Simulation summary

With MACE-MPA-0 (machine-learned potential), we obtain for Ga₂Co₂₁B₆ in Fm3̄m, No. 225 (at 8 GPa) a volume of 9.6 Å³/atom.
Calculations on Mg5Ag6Cd in Immm with DFT-PBEsol (remark: without LO-TO splitting) yield a highest zone-center phonon frequency of 257 cm-1.
Calculations on MgCa₂S₃ in P3̄m1, No. 164 with DFT (r2SCAN) yield an elastic constant C13 of 39.49 GPa, an elastic constant C33 of 124.0 GPa, an elastic constant C44 of 47.87 GPa, a Poisson's ratio (Hill average) of 0.233, a longitudinal speed of sound in a polycrystal of 6.913 km/s and a transverse speed of sound in a polycrystal of 4.079 km/s.
Calculations on TiRh2Ga in Fm-3m with DFT (LDA) yield a calculated band gap of 0.00 eV.
With r2SCAN+D3(BJ), we obtain for C₄H₆As₁₀ in P2₁/c, No. 14 (at 2 GPa) a longest distance from As to its first shell of neighbours of 1.911 Å and a change in volume of -12.26 %.
Calculations on NiCoCl₆ in P3̄1m, No. 162 with vdW-DF-cx yield a net magnetic moment of 0.12 μB/atom.
Calculations on AsN9 in R-3 with rev-vdW-DF2 yield a mean electron effective mass of 2.29 m_e.
Calculations on CoFe₅MnGe in P2/m, No. 10 (+3% biaxial strain in the (100) plane) with DFT (r2SCAN) (remark: doubtful) yield an energy relative to the unstrained cell of 22.67 meV/atom.
With WC, we obtain for AgHSe in Cc, No. 9 a formation energy of 0.01 eV/atom.
Calculations on AuFeSb₄ in P2/m, No. 10 with DFT-PBEsol yield a volume of 22.4 Å³/atom.
With DFT (r2SCAN), we obtain for alpha-Pt₃Nb (-1% biaxial strain in the (001) plane) a lattice constant a of 4.544 Å, a lattice constant b of 5.516 Å, a lattice constant c of 4.944 Å, a density of 18.17 g/cm³, a mean distance to the nearest neighbour of 2.756 Å and a shortest distance from Pt to its first shell of neighbours of 2.755 Å. Experiment gives Pt3Nb (Pmmn) a = 4.564, b = 5.534 Å (cell quoted from ICSD 645212, on the paper's own axes).
Calculations on SbOBr in P4/nmm, No. 129 with r2SCAN+D3(BJ) yield a mean electron effective mass of 0.36 m_e.
With rev-vdW-DF2, we obtain for RhIrMoW in Pmmm, No. 47 a volume of 14.7 Å³/atom.
With DFT (r2SCAN), we obtain for SnNi3 in I4/mmm a volume of 12.6 Å³/atom. When SnNi3 (Fm-3m) is measured, the volume is 13.37 Å³/atom (diffraction).
Calculations on Ti₂FeS₄ in Fd3̄m, No. 227 (at 6 GPa) with optB88-vdW (remark: doubtful: so small a gap may close between the k-points) yield a calculated band gap of 0.02 eV.
With DFT-PBEsol, we obtain for MgFeCl6 in R-3 (remark: doubtful: the average over energy may be far from the value at the Fermi level itself, and can even change the other way) a density of states within about 0.2 eV of the Fermi level of 0.648 states/eV per atom.
With rVV10, we obtain for NiSn₂F₆ in P3̄, No. 147 (spins ferromagnetic) a net magnetic moment of 0.22 μB/atom.
Calculations on Mg₄NaBa₃ in P4/mmm, No. 123 (on the lattice of Ba3SrMg4) with DFT (r2SCAN) yield a calculated band gap of 0.00 eV.
With rSCAN, we obtain for AlNaSiTe₄ in I4̄, No. 82 a formation energy of -0.50 eV/atom.
Calculations on Ag₂Sb₂MnSe₆ in C2, No. 5 (C2 order with 44% unlike pairs) with DFT (r2SCAN) yield a net magnetic moment of 0.35 μB/atom.
With DFT (r2SCAN), we obtain for Sn₄AgAu in C2/m, No. 12 a formation energy of 0.03 eV/atom.
With r2SCAN+D3(BJ), we obtain for C14H8Hg2I4S6 in P-1 (+2.25% biaxial strain in the (001) plane, other dimensions held) (remark: doubtful) a mean electron effective mass of 2.53 m_e.
With hybrid DFT (HSE06), we obtain for keatite (SiO₂) (-4.5% uniaxial strain along [110]) a calculated smallest direct gap of 7.513 eV. When unstrained SiO2 (P42/mnm) is measured, the optical gap is 8.75 eV (single crystal, 290 K, optical absorption threshold).
Calculations on Al₂In₃N₂Sb₃ in R3m, No. 160 with MACE-MPA-0 (machine-learned potential) yield a shear modulus (Hill average) of 15.94 GPa, a Young's modulus (Hill average) of 43.70 GPa, an elastic constant C11 of 72.57 GPa, an elastic constant C12 of 42.83 GPa, an elastic constant C13 of 45.66 GPa and an elastic constant C33 of 100.2 GPa.